Calculated properties

Ru₇Ir₃ in P3m1, Mn-for-Ru substitution (site 6 of 7), x_Mn = 4.76%; PBEsol; lattice parameter a: 2.697 Å; c-axis lattice parameter: 21.37 Å; mean dopant–neighbour distance over the 12 closest atoms: 2.637 Å; relative change in volume per atom: -0.622 %
ZrTiGe₂Si₂ in C2, Al-for-Si substitution (14-fold site), substitution level 1/12; PBEsol; lattice parameter a: 5.027 Å; cell length b: 8.572 Å; c-axis lattice parameter: 5.098 Å; mean dopant–neighbour distance over the 14 closest atoms: 2.945 Å; relative change in volume per atom: 0.549 %
ZrSiC₂ in P3m1; PBEsol; lattice parameter a: 3.316 Å; c-axis lattice parameter: 11.06 Å; ρ: 4.520 g/cm^3; mean NN distance: 1.980 Å; minimum interatomic distance: 1.851 Å
NiSi₂P₃ in Imm2; PBEsol; lattice parameter a: 3.499 Å; cell length b: 11.08 Å; c-axis lattice parameter: 5.283 Å; ρ: 3.369 g/cm^3; mean NN distance: 2.200 Å; minimum interatomic distance: 2.162 Å [experiment: a = 3.505, b = 11.071, c = 5.307 Å (X-ray diffraction, on the paper's own axes)]
PdNi in R3̄m; LDA; lattice parameter a: 2.631 Å; c-axis lattice parameter: 12.37 Å; ρ: 11.09 g/cm^3; mean NN distance: 2.561 Å; minimum interatomic distance: 2.561 Å
TiNbCN in P3m1; PBEsol; lattice parameter a: 2.962 Å; c-axis lattice parameter: 5.527 Å; ρ: 6.595 g/cm^3; mean NN distance: 2.188 Å; minimum interatomic distance: 2.177 Å
SiGe in P3̄m1, Ga-for-Si substitution, substitution level 1/18; PBE; lattice parameter a: 3.951 Å; c-axis lattice parameter: 6.559 Å; mean dopant–neighbour distance over the 4 closest atoms: 2.447 Å; relative change in volume per atom: 0.479 %
Pt₃S₂Se₄ in C2/m; PBE+D3(BJ); lattice parameter a: 11.51 Å; cell length b: 3.705 Å; c-axis lattice parameter: 8.017 Å; ρ: 9.389 g/cm^3; mean NN distance: 2.465 Å; lattice angle β of the conventional cell: 92.80 °
calcite-type CdCO₃, B-for-C substitution, x_B = 12.5%; r2SCAN; lattice parameter a: 4.962 Å; c-axis lattice parameter: 16.33 Å; mean dopant–neighbour distance over the 3 closest atoms: 1.364 Å; relative change in volume per atom: 0.201 %
gamma-GaSe; PBE+D3(BJ); lattice parameter a: 3.781 Å; c-axis lattice parameter: 23.81 Å [experiment: a = 3.755, c = 23.92 Å (γ)]
C15 TaCo2 in Fd-3m; PBE; lattice parameter a: 6.721 Å [experiment: a = 6.72 Å (MgCu2 type (C15))]
TiRuNiAl in P4mm; PBEsol; lattice parameter a: 3.037 Å; c-axis lattice parameter: 5.693 Å; ρ: 7.422 g/cm^3; mean NN distance: 2.553 Å; minimum interatomic distance: 2.540 Å
Y₂CH₂ in P3̄m1, N-for-C substitution, substitution level 1/6; r2SCAN; lattice parameter a: 3.642 Å; c-axis lattice parameter: 5.979 Å; mean dopant–neighbour distance over the 6 closest atoms: 2.497 Å; relative change in volume per atom: -1.616 %
CaPtSi3 in I4mm; r2SCAN; lattice parameter a: 4.225 Å; c-axis lattice parameter: 9.853 Å [experiment: a = 4.218 Å (298 K, powder X-ray diffraction)]
CdHgSTe in Pmm2, Bi substituting for Cd, 1 in 8; PBE; lattice parameter a: 4.535 Å; cell length b: 4.470 Å; c-axis lattice parameter: 6.304 Å; mean dopant–neighbour distance over the 4 closest atoms: 2.899 Å; relative change in volume per atom: 1.893 %
Hf₃ZrC₄ in Cmmm; PBEsol; lattice parameter a: 6.547 Å; cell length b: 9.258 Å; c-axis lattice parameter: 3.274 Å